Calculated properties

Formula; Symmetry; lab value; Theory; Result
tetragonal Ba1 Hf1 N2; I-42d, #122; -; r2SCAN; "ρ_calc 7.456 g/cc; average distance from each atom to its closest neighbor 2.231 Å; lattice parameter a 5.957 Å; c lattice constant 8.632 Å; avg. distance from Hf to its 4 NNs 2.054 Å"
trigonal O6 Ru2 Sr1; P-31m, #162; a = 5.204, c = 5.234 Å (295 K, X-ray powder diffraction); r2SCAN; "ρ_calc 5.235 g/cc; average distance from each atom to its closest neighbor 1.996 Å; lattice parameter a 5.257 Å; c lattice constant 5.112 Å; average distance from the Sr site to its 6 nearest neighbors 2.537 Å"
Zr3S2SeTe3; R3; -; rVV10; "ρ_calc 5.303 g/cc; average distance from each atom to its closest neighbor 2.714 Å; lattice parameter a 6.707 Å; c lattice constant 19.28 Å; average distance from the Zr site to its 6 nearest neighbors 2.788 Å"
rhombohedral Ge1 K1 P1; R3m, #160; -; r2SCAN; "ρ_calc 3.136 g/cc; average distance from each atom to its closest neighbor 2.717 Å; lattice parameter a 3.731 Å; c lattice constant 18.80 Å; average distance from the P site to its 3 nearest neighbors 2.437 Å"
tetragonal B1 Ca1 Rh2 Zn2; P4/mmm, #123; -; r2SCAN; "ρ_calc 6.806 g/cc; average distance from each atom to its closest neighbor 2.322 Å; lattice parameter a 4.112 Å; c lattice constant 5.592 Å; average distance from the Rh site to its 2 nearest neighbors 2.056 Å"
rhombohedral Al1 As7 In6; R3m, #160; -; r2SCAN; "ρ_calc 5.321 g/cc; average distance from each atom to its closest neighbor 2.600 Å; lattice parameter a 4.275 Å; c lattice constant 73.36 Å; average distance from the As site to its 4 nearest neighbors 2.619 Å"
monoclinic S1 Sc1 Se1 Y1; Pm, #6; -; r2SCAN; "ρ_calc 4.855 g/cc; average distance from each atom to its closest neighbor 2.659 Å; lattice parameter a 6.610 Å; b lattice parameter 3.796 Å; c lattice constant 7.034 Å; angle between the a and c axes of the conventional cell 108.4 °"
trigonal Hg2 S1 Se2 Zn1; P3m1, #156; -; r2SCAN; "ρ_calc 6.986 g/cc; average distance from each atom to its closest neighbor 2.521 Å; lattice parameter a 4.159 Å; c lattice constant 20.84 Å; average distance from the Hg site to its 4 nearest neighbors 2.623 Å"
triclinic S3 Se1 Te1 Zn5; P1, #1; -; r2SCAN; "ρ_calc 4.799 g/cc; average distance from each atom to its closest neighbor 2.380 Å; lattice parameter a 5.587 Å; b lattice parameter 6.837 Å; c lattice constant 6.844 Å; avg. distance from Se to its 4 NNs 2.457 Å"
monoclinic Ba1 Br1 H3 Sr1; C2/m, #12; -; r2SCAN; "ρ_calc 4.272 g/cc; average distance from each atom to its closest neighbor 2.654 Å; lattice parameter a 16.60 Å; b lattice parameter 4.295 Å; c lattice constant 7.494 Å; angle between the a and c axes of the conventional cell 116.4 °"
monoclinic germanium disulfide; P21/c, #14; GeS2 (phase not stated): density 2.9 g/cm³; r²SCAN+D3(BJ); "ρ_calc 3.121 g/cc; average distance from each atom to its closest neighbor 2.221 Å; lattice parameter a 6.124 Å; b lattice parameter 8.130 Å; c lattice constant 5.978 Å; angle between the a and c axes of the conventional cell 102.0 °"
trigonal Hg1 Pb2 S1 Se2; P3m1, #156; -; r2SCAN; "ρ_calc 6.463 g/cc; average distance from each atom to its closest neighbor 2.755 Å; lattice parameter a 4.329 Å; c lattice constant 12.74 Å; average distance from the Pb site to its 4 nearest neighbors 2.944 Å"